Formula, Symmetry, System, Theory, Remark, Highest phonon wavenumber at q = 0 (without LO–TO splitting) [1/cm], experimental value
NiSi2, #225, -, LDA, without LO-TO splitting, 343, -
GaSbSe3, -, freestanding sheet, PBEsol, without LO-TO splitting, 229, -
Mg2SiO4, #164, +1% uniaxial strain along [0001], MACE-MPA-0 (machine-learned potential), without LO-TO splitting, 902, "unstrained Mg2SiO4 (spinel, Fd-3m): highest zone-centre phonon 837 cm⁻¹ (powder, micro-Raman)"
IrRhCo2, R-3m, -, MACE-MPA-0 (machine-learned potential), without LO-TO splitting, 232, -
LaYSc2O6, #155, -, SevenNet-0 (machine-learned potential), without LO-TO splitting, 659, -
MoSSe, -, "freestanding sheet, +2% biaxial strain in its plane", PET-OMAD-S (machine-learned potential), without LO-TO splitting, 422, -
In4AlP5, R3m, -, SevenNet-l3i5 (machine-learned potential), without LO-TO splitting, 410, -
Ga5P2As2Sb, Cm, -, PET-OMAD-S+D3(BJ) (machine-learned potential), without LO-TO splitting, 363, -
Sc2LaAlO6, R3, -, r2SCAN, without LO-TO splitting, 694, -
TiWO5, #38, -, PET-OMat-S (machine-learned potential), without LO-TO splitting, 808, -
Sb2S2Te, #139, at 2 GPa, PET-OMat-S (machine-learned potential), without LO-TO splitting, 279, -
SiO2, #15, -3% uniaxial strain along [010], PBEsol, without LO-TO splitting, 1235, "unstrained SiO2 (rutile (stishovite), P42/mnm): highest zone-centre phonon 967 cm⁻¹ (Raman scattering)"
WSSe, #187, -, GFN1-xTB (tight binding), without LO-TO splitting, 439, "WSSe (Janus 2H-type monolayer, P3m1): highest zone-centre phonon 423 cm⁻¹ (monolayer, 10 K, Raman)"
ordered Si0.5Ge0.25Sn0.25, #115, +1% biaxial strain in the (110) plane, GFN1-xTB (tight binding), without LO-TO splitting, 348, -
4H-Ge, #194, +5.4% shear strain between [1-100] and [11-20], Tersoff (force field), without LO-TO splitting, 340, "unstrained Ge (diamond type, Fd-3m): highest zone-centre phonon 301 cm⁻¹ (Raman scattering)"
ZrSnS4, -, "freestanding sheet, +0.75% uniaxial strain in its plane, at right angles to a shortest lattice vector", PET-MAD-S 1.6+D3(BJ) (machine-learned potential), without LO-TO splitting, 353, -
Si4GeSn3, Cm, -, LDA, without LO-TO splitting, 419, -
cubic BaTiO3, Pm-3m, -, MACE-MPA-0 (machine-learned potential), without LO-TO splitting, 444, "BaTiO3 (P4mm): highest zone-centre phonon 519 cm⁻¹ (polycrystal, Raman)"
CaNi2P2, #139, -, PBEsol, without LO-TO splitting, 380, -
AgLiO, P63/mmc, -, MACE-MPA-0 (machine-learned potential), without LO-TO splitting, 611, -
B2 AlNi, -, "+4.5% biaxial strain in the (111) plane, other dimensions held", PBE, without LO-TO splitting, 279, -
Fe4Co3Pd, Im-3m, -, SevenNet-l3i5 (machine-learned potential), without LO-TO splitting, 238, -
CdZn2Te3, #20, -, revPBE+D3, without LO-TO splitting, 196, -
ordered Sn0.5Ge0.4Si0.1, #160, -, GFN1-xTB (tight binding), without LO-TO splitting, 358, -
ordered Hf0.5Zr0.5, #187, +1% biaxial strain in the (0001) plane, SevenNet-l3i5 (machine-learned potential), without LO-TO splitting, 111, -
ZnAl2SnO6, #164, +1% biaxial strain in the (0001) plane, SevenNet-l3i5+D3(BJ) (machine-learned potential), without LO-TO splitting, 870, -
NaLaSn2O6, #44, -, SevenNet-0 (machine-learned potential), without LO-TO splitting, 699, -
GaAlAsSb, #160, -, PBE, without LO-TO splitting, 343, -
MnZnTe2, #166, -, PBE, without LO-TO splitting, 192, -
ordered In0.5Ga0.5N, #156, +2.4% uniaxial strain along [0001], PBE+D3, without LO-TO splitting, 608, -
BiVO4, #65, -, PET-OMAD-S (machine-learned potential), without LO-TO splitting, 656, "BiVO4 (monoclinic scheelite (clinobisvanite), C2/c): highest zone-centre phonon 826 cm⁻¹ (powder, Raman spectroscopy)"
ordered In0.5Ga0.5Sb, #156, -, PET-OMat-S (machine-learned potential), without LO-TO splitting, 189, -